Task: estimate the MACE-MPA-0 (machine-learned potential) result for GaYN₂ (No. 156).
Answer: G_Hill 35.28 GPa, isotropic Young's modulus in the Voigt–Reuss–Hill (VRH) scheme 94.29 GPa, elastic stiffness constant C11 136.8 GPa, elastic stiffness constant C12 70.27 GPa, elastic stiffness constant C13 77.99 GPa and elastic stiffness constant C33 139.6 GPa

Q: What does DFT-PBE give for MgHgSeTe (No. 25) (on the lattice of HgCdSeTe)?
A: The lowest zone-centre optic mode frequency (negative when imaginary) is 29.26 cm⁻¹.

Q: What does MACE-MPA-0 (machine-learned potential) give for HfZrTi2O8 (C222) (+2.4% uniaxial strain along [001])?
A: The volume is 13.3 A^3/atom.

In experiments on TaK2Cl6 (Fm-3m), the volume is 27.72 Å³/atom (293 K, diffraction).
Q: What does MACE-MPA-0 (machine-learned potential) give for TaK₂Cl₆ (No. 225)?
A: The volume is 29.1 A^3/atom.

Q: What does PET-OMat-S (machine-learned potential) give for AuCdSn2 (P-3m1)?
A: The formation energy per atom is -0.10 eV atom⁻¹.

Q: What does PET-OMat-S (machine-learned potential) give for ordered Zr₀.₈Ti₀.₂N (No. 166) (+1% biaxial strain in the (0001) plane, other dimensions held)?
A: The strain energy Es is 3.886 meV/atom and the mean in-plane stress σ∥ (positive = tensile) is 5.237 GPa.

Q: What does DFT-PBEsol give for CoW₂B₂ (No. 71)?
A: The density of states within about 0.2 eV of the Fermi energy is 0.477 states/eV per atom.

Task: estimate the DFT-PBE result for Mg2ZrSiO6 (R3).
Answer: mass per unit volume 4.273 g/cm^3, mean nearest-neighbor separation 1.895 Å, cell length a 5.114 Å, c 13.58 Å and average distance from the Zr site to its 6 nearest neighbors 2.123 Å

Task: estimate the DFT-PBE result for GeSi₂N₄ (No. 6) (+2.4% biaxial strain in the (100) plane, other dimensions held).
Answer: me* 0.38 m_e

Task: estimate the DFT-HSE06 result for vacancy-ordered double perovskite ZrCs₂I₆.
Answer: theoretical direct gap Eg,dir 2.672 eV

Q: What does SCAN give for MoSb₂ (No. 58)?
A: The density of states within about 0.2 eV of the Fermi energy is 0.717 states/eV per atom.

Q: What does DFT-PBE give for WVS2Se2 (P3m1) (remark: doubtful: it includes the strain energy of another functional's geometry)?
A: The formation energy per atom is -0.77 eV atom⁻¹.

Q: What does DFT-PBEsol give for TaAlLi₄O₆ (No. 38) (+1.5% biaxial strain in the (100) plane)?
A: The directionally averaged hole effective mass (harmonic mean) is 2.027 m_e, the strain energy Es is 1.444 meV/atom and the mean in-plane stress σ∥ (positive = tensile) is 1.818 GPa.

Task: estimate the TPSS result for Al₂ScLaO₆ (No. 121).
Answer: theoretical direct gap Eg,dir 3.189 eV

Q: What does PBE+D3(BJ) give for ReTaS₃Se (No. 156)?
A: The volume is 18.4 A^3/atom.

Q: What does PET-MAD-S 1.6 (machine-learned potential) give for Ge₃C (No. 12)?
A: The formation energy per atom is 0.58 eV atom⁻¹.

Task: estimate the DFT-PBE result for Al₃GaZnMgO₈ (No. 160) (+1.6% biaxial strain in the (0001) plane).
Answer: theoretical direct gap Eg,dir 3.784 eV

Q: What does DFT-PBE give for Ga₄P₂AsSb (No. 8)?
A: The volume is 23.7 A^3/atom.

Q: What does DFT-PBEsol give for GaInZn₃O₆ (No. 160)?
A: The theoretical direct gap Eg,dir is 0.977 eV.

Q: What does rigid-ion Morse (force field) give for ZrMn₂GeO₆ (No. 146)?
A: The elastic stiffness constant C44 is 105.4 GPa, the VRH Poisson's ratio is 0.286, the isotropic aggregate VP is 7.669 km/s, the transverse sound velocity vt of the polycrystalline aggregate is 4.197 km/s and the ΘD (elastic) is 623.2 K.

Task: estimate the PET-OMat-S (machine-learned potential) result for InAlTi₆C₂ (No. 51) (+3% biaxial strain in the (100) plane, other dimensions held).
Answer: strain energy Es 27.11 meV/atom and mean in-plane stress σ∥ (positive = tensile) 9.055 GPa

Task: estimate the rigid-ion Morse (force field) result for TiO₂ (anatase).
Answer: relative total energy (P3121 phase taken as zero) -28.13 meV/atom

Task: estimate the PET-MAD-S 1.6 (machine-learned potential) result for Ti₅NbO₁₂ (No. 12) (-0.8% biaxial strain in the (001) plane).
Answer: strain energy Es 1.727 meV/atom and mean in-plane stress σ∥ (positive = tensile) -3.235 GPa

Q: What does GFN1-xTB (tight binding) give for AlGa₅P₄As₂ (No. 156)?
A: The elastic stiffness constant C44 is 30.11 GPa.